DFT results

Crystal & Symmetry & Case & Functional & Remark & Result & measured \\
\hline
NiPt₃GeSi₃ & No. 6 & under uniaxial strain of +1% in the [100] direction & GGA-PBEsol & - & mean atomic volume 14 A^3/atom & - \\
CoBr2 & P-3m1 & spins ferromagnetic & DFT-LDA & - & largest atomic spin magnetic moment 2.238 μB & CoBr2 (P-3m1): ordered moment = 2.8 μB (for Co, neutron diffraction) \\
fluorite-type Al2Cu & Fm-3m & -1.5% biaxial strain in the (001) plane & GGA-PBE & - & mean atomic volume 16 A^3/atom & unstrained Al2Cu (I4/mcm): volume = 14.96 Å³/atom (diffraction) \\
Al₂S₃ & No. 9 & same cell size and shape as Ga₂S₃ & GGA-PBEsol & doubtful & electron effective mass 0.30 m_0 & - \\
γ-VH2 & Fm-3m & - & r2SCAN meta-GGA & - & avg. Fermi velocity vF 3.584 10⁵ m/s & - \\
HfTi3O8 & P2 & +3% biaxial strain in the (001) plane & r2SCAN meta-GGA & - & calculated band gap Eg 3.1 eV & - \\
Sr3Cr2Ge2 & Pbcm & - & GGA-PBE & - & largest atomic spin magnetic moment 3.640 μB & - \\
fergusonite NbYO₄ & No. 15 & under uniaxial strain of +1.5% in the [001] direction & GGA-PBEsol & - & calculated Eg^dir 3.754 eV & unstrained NbYO4 (monoclinic fergusonite, C2/c): band gap = 4.55 eV (powder, UV-vis diffuse reflectance) \\
V₂LaLiO₇ & No. 119 & - & PBEsol+U & - & calculated band gap Eg 0.7 eV & - \\
InAl2B3N6 & Amm2 & - & HSE06@PBE & - & calculated band gap Eg 3.0 eV & - \\
SnHfZrPb₃O₉ & No. 6 & under uniaxial strain of +0.5% in the [100] direction & GGA-PBEsol & - & mean atomic volume 14 A^3/atom & - \\
ZrPtSe4 & P2/m & - & PET-OMAD-S+D3(BJ) (machine-learned potential) & - & mean atomic volume 21 A^3/atom & - \\
TaLuO₄ & No. 31 & same cell size and shape as ScTaO₄ & DFT-LDA & doubtful: the result may have an error that comes from the set-up or the analysis & electron effective mass 0.76 m_0 & - \\
Zn₂EuPAs & No. 156 & under +2.4% shear between [112̄0] and [11̄00] & GGA-PBE & - & largest atomic spin magnetic moment 6.563 μB; energy relative to the unstrained structure 1.606 meV atom⁻¹; tangential stress 1.014 GPa & - \\
InCu₂ScO₄ & No. 164 & uniaxially strained by +2% along [11̄00], zero transverse strain & HSE06 hybrid DFT & - & calculated Eg^dir 2.772 eV & - \\
VZnO₂S & No. 123 & - & MACE-MPA-0 (machine-learned potential) & - & G_Hill 47.08 GPa; E_VRH 123.0 GPa; stiffness matrix element C11 376.5 GPa; stiffness matrix element C12 59.89 GPa; stiffness matrix element C13 24.72 GPa; stiffness matrix element C33 123.2 GPa & - \\
Ga₃AsSb₂ & No. 156 & (0001) plane strained biaxially by +1% & r2SCAN meta-GGA & - & relative change in the (0001) interplanar spacing -0.438 % & - \\
NbPBr & No. 187 & +1.5% biaxial strain in (0001), no Poisson relaxation & PBE+D3(BJ) & doubtful & electronic DOS in a window of about ±0.2 eV centered on the Fermi energy 0.429 states/eV per atom & - \\
L12 Ag₃Au & - & - & EAM (force field) & - & G_Hill 34.29 GPa; E_VRH 93.41 GPa; stiffness matrix element C11 137.2 GPa; stiffness matrix element C12 100.6 GPa; stiffness matrix element C44 52.18 GPa; Voigt-Reuss-Hill Poisson ratio ν_VRH 0.362 & - \\
MgSiN₂ & No. 46 & - & MS2 & doubtful: the gap is so narrow that the bands may be crossed or inverted & calculated band gap Eg 0.1 eV & MgSiN2 (Pna21): band gap = 5.6 eV (X-ray emission and absorption) \\
Sn₃PbO₄ & - & two-dimensional structure & GGA-PBEsol & - & ΔHf -1.2 eV/atom & - \\
In₆ZnSiN₈ & No. 156 & - & mBJ & - & electron effective mass 0.13 m_0 & - \\
tetragonal Ru₂Sr₃O₇ & - & under uniaxial strain of -2.25% in the [110] direction & GGA-PBE & - & mean atomic volume 13 A^3/atom & unstrained Ru2Sr3O7 (I4/mmm): volume = 12.96 Å³/atom (diffraction) \\
LaPb2TaO6 & R-3 & - & SevenNet-l3i5+D3(BJ) (machine-learned potential) & without LO-TO splitting & highest-frequency Γ mode without LO–TO splitting 739 cm⁻¹ & - \\
YScGaN3 & P3m1 & - & revPBE & - & hole effective mass mh* harmonically averaged over directions 0.611 m_0 & - \\
Ge3C2 & Imm2 & - & rev-vdW-DF2 & - & cell length a 2.986 Å; unit-cell edge length b 3.000 Å; cell length c 31.50 Å; mass density 5.694 g/cm3; mean nearest-neighbor separation 2.085 Å; shortest C–X distance (X in the first shell) 1.720 Å & - \\
ordered Sc₀.₅Al₀.₅N & No. 123 & - & GGA-PBEsol & - & G_Hill 177.7 GPa; E_VRH 422.7 GPa; stiffness matrix element C11 487.3 GPa; stiffness matrix element C12 65.07 GPa; stiffness matrix element C13 133.3 GPa & - \\
TiSiO₄ & No. 164 & P = 8 GPa & r2SCAN meta-GGA & - & cell length a 5.286 Å; cell length c 9.408 Å; mass density 2.041 g/cm3; mean nearest-neighbor separation 1.657 Å; shortest Ti–X distance (X in the first shell) 1.743 Å; first-shell Ti bond distance (max.) 1.788 Å & - \\
Hf3ZrS6Se2 & Cm & +1.2% biaxial strain in the (100) plane & PBE+D3(BJ) & - & calculated band gap Eg 0.6 eV & - \\
MgGeN₂ & No. 160 & - & DFT-LDA & doubtful & hole effective mass mh* harmonically averaged over directions 0.482 m_0 & - \\
MnFe2 & Fmmm & -1.6% biaxial strain in the (010) plane & GGA-PBE & - & total magnetic moment per atom 1.7 μB/atom & - \\
Pb2ZrSnO6 & I4/m & - & mBJ & - & calculated band gap Eg 3.4 eV & - \\